Simulation summary

cubic calcium metatantalate was studied in r2SCAN with independent particles and G0W0's gap, at long wavelengths, where its zero-frequency birefringence at the independent-particle level equals 0.000 and its zero-frequency IPA refractive index n(0) equals 2.07.

Within r2SCAN+rVV10, Ba(SH)2 (space group P21/m) is found to have a formation enthalpy of -1.11 eV/atom.

ordered MnSe0.5S0.5 (space group Pmmn) was studied in r2SCAN, where its V/N equals 18.4 A^3/atom.

Ca2Ti3O8 (space group Cmm2) was studied in HSE06, where its computed direct band gap equals 4.67 eV.

Within r2SCAN+rVV10 with independent particles and HSE06's gap, Ge2 Li1 N3 (space group Cmc2_1) is found to have a high-frequency dielectric constant ε∞ in the independent-particle approximation of 4.63, an Abbe's number of 29.1, a polarization-dependent absorption edge shift of 1.00 eV, a maximum theoretical power conversion efficiency (PCE) of a solar absorber layer 500 nm thick of 1.5 % and a linear absorption coefficient at a wavelength of 589 nm of 0.00 per μm.

the lanthanum palladium arsenide LaPd2As2 (space group I4/mmm) was studied in r2SCAN, where its mass per unit volume equals 8.51 g/cm³, its formation energy with respect to competing phases equals 24 meV atom⁻¹, its cohesive energy of the solid equals 4.56 eV/atom and its DOS at EF equals 0.30 per eV per atom.

Within r2SCAN+rVV10 with independent particles and HSE06's gap, As3 S6 Sb1 (space group Pc) (gap: HSE06, wavelength: 589, thickness: 500) is found to have a polarization-dependent absorption edge shift of 0.12 eV, a linear absorption coefficient at a wavelength of 589 nm of 0.00 per μm, a maximum theoretical power conversion efficiency (PCE) of a solar absorber layer 500 nm thick of 8.6 % and a high-frequency dielectric constant ε∞ in the independent-particle approximation of 6.88.

Within r2SCAN+rVV10, the cesium gold selenide CsAuSe4 (space group C2/m) is found to have an εs of 11.3.

Within phonons alone in r2SCAN, at 300 K, nickel monotelluride (space group R-3m) is found to have an electron mean free path λ at 300 K (r2SCAN) of 5.4 nm.

Within the Bethe-Salpeter equation (on r2SCAN's bands), the mercury tin fluoride Hg3SnF6 (space group R-3) is found to have a BSE binding energy of the lowest singlet exciton of 0.788 eV, a splitting between the lowest singlet and the lowest bright exciton of 0.000 meV, an energy of the first non-dark singlet exciton relative to the lowest singlet of 0.000 meV, a total oscillator strength density of the lowest-lying bright exciton of 8.96 per nm³, an oscillator strength of the first bright exciton along its strongest polarization direction of 26.9 per nm³ and an E(S1) − E(T1) of 861.1 meV.

Within r2SCAN, the Zr-Ru-Bi compound Zr6RuBi2 (space group P-62m) is found to have a room-temperature resistivity of 167.2 μΩ cm.

Ta3Sb2 (space group R-3m) was studied in r2SCAN, where its V/N equals 21.1 A^3/atom.

Within HSE06, silver indium ditelluride (space group Pmc2_1) is found to have a formation enthalpy of -0.41 eV/atom. In the lab, AgInTe2 (I-42d) shows a formation enthalpy of -115.1 kJ/mol (powder, 298 K, solid-state EMF at 420-489 K).

Within r2SCAN, NaTaMoO6 (space group R3) is found to have a formation enthalpy of -2.50 eV/atom.

Within r2SCAN+rVV10, the radium cadmium arsenide RaCd2As2 (space group I4/mmm) is found to have a formation enthalpy of -0.72 eV/atom.

Within PBE, barium tellurite (space group R3m) is found to have an effective mass of electrons of 0.44 m0.